First-principles data

r²SCAN predicts that ZnAlON [P4_2/m] has a bulk modulus B of 157 GPa.
r²SCAN predicts that HfFe2Si2 [I4/mmm] (spin-unpolarized) has a density of 8.62 g/cm^3, a cohesive energy of 5.44 eV/atom and a total density of states (TDOS) at E_F of 0.495 per eV per atom.
r²SCAN gives LiMgAlNb6O11 [P2_1/m] a volume of 11.6 Å3/atom.
r²SCAN gives CuZnSc2AlO6 [P2/m] a total magnetic moment per atom of 0.00 μB per atom.
the study of doping limits (r2SCAN+rVV10, against HSE06's band edges) gives Ta2SiTe4 [P2_1/c] a p-type pinning energy relative to the VBM of -1.43 eV and an E_C − E_F at the n-type doping limit of -0.52 eV.
r²SCAN predicts that Ti6Fe5In2 [I4/mmm] has a heat of formation of -0.18 eV/atom.
r²SCAN predicts that Ba3CaMgSi2N6 [Fdd2] has a modulus of rigidity of 33 GPa and an E-modulus of 87 GPa.
HSE06 predicts that wurtzite GaP [P63mc] has a calculated E_gap of 2.17 eV. Measurements on GaP (P63mc) find a band gap of 2.19 eV (nanostructure, film, 10 K, photoluminescence excitation).
r²SCAN predicts that AgCuHgSnS4 [I-4] has a bulk modulus B of 64 GPa.
HSE06 predicts that LuYS3 [Pnma] has a calculated E_gap of 3.05 eV.
r²SCAN gives the (112) face of BeAl2SnN4 [I-42m] (remark: may be polar) a specific surface energy of 2.58 J/m².
r²SCAN gives RhTaO4 [Cmmm] a density of 8.63 g/cm^3, a decomposition energy ΔE_d (compound minus competing phases) of 53 meV/atom and a cohesive energy of 6.27 eV/atom.
r2SCAN+rVV10 predicts that In3Se3S [P-3m1] has a density of 5.29 g/cm^3, a decomposition energy ΔE_d (compound minus competing phases) of 12 meV/atom and a cohesive energy of 3.40 eV/atom.
r²SCAN predicts that Zr11N12 [R-3m] has a density of 6.83 g/cm^3, a decomposition energy ΔE_d (compound minus competing phases) of 170 meV/atom, a cohesive energy of 6.96 eV/atom and a total density of states (TDOS) at E_F of 0.26 per eV per atom.
r2SCAN+U, scaled to measurement gives dicalcium silicate [R-3] a photoluminescence (PL) emission energy of divalent manganese from r2SCAN with a Hubbard U correction of 1.93 eV.
r2SCAN+rVV10 gives Ni2CrTh4N7 [Immm] a volume of 13.4 Å3/atom.
r2SCAN+rVV10 predicts that Sr3GeO [Pnma] has a total magnetic moment per atom of 0.00 μB per atom.
r²SCAN predicts that Ta2Co2AlGe [P-4m2] has a modulus of rigidity of 71 GPa and an E-modulus of 190 GPa.
HSE06's gap, shifted by Allen-Heine-Cardona theory (r2SCAN) and a learned potential's expansion (of a structure that only it relaxed) predicts that full-Heusler Fe2TaAl has a band gap energy E_g at T = 300 K (phonons calculated with r2SCAN) of 1.74 eV.
r²SCAN predicts that Ga3AlN4 [Cm] has a heat of formation of -0.88 eV/atom.
r²SCAN gives K8Sc9Zr18O18N18 [Cm] a bulk modulus B of 149 GPa.
r2SCAN+rVV10 predicts that the (130) face of Sb2TeSe5 [Cmcm] has a specific surface energy of 0.18 J/m².
HSE06 predicts that BaSnSeS [P2_1/c] has a calculated E_gap of 2.07 eV.
r²SCAN gives the (010) face of Co9Ga8Sb2 [P-1] a specific surface energy of 1.11 J/m².
r²SCAN gives YZnF5 [C2/c] an energy gain on self-trapping of an excess electron of 0.95 eV and an electron polaron level below the CBM of 4.63 eV.
HSE06 gives Cs2MgSnSe4 [I-42m] a calculated minimum vertical gap between the valence and conduction bands of 2.89 eV.
r2SCAN+U predicts that Na3Fe3Te2O12 garnet has a volume of 12.3 Å3/atom.
r2SCAN+rVV10 gives the (31-1) face of Li2HoYTe4 [P2/m] a specific surface energy of 0.46 J/m².
r²SCAN predicts that La16OTe31 [Cm] has a heat of formation of -1.65 eV/atom.
r²SCAN gives PuBO3 [R-3c] (remark: the magnetic order is undecided) a largest atomic magnetic moment of 4.47 μB, a μ_0M of 0.88 T and an energy of the lowest non-ferromagnetic order relative to the ferromagnetic state of 1 meV per magnetic atom.
r2SCAN+rVV10 gives Ba6PdBi2 [P-62m] a calculated E_gap of 0.00 eV.
HSE06 gives Rb2K4SeS2 [P-3m1] a total magnetic moment per atom of 0.00 μB per atom.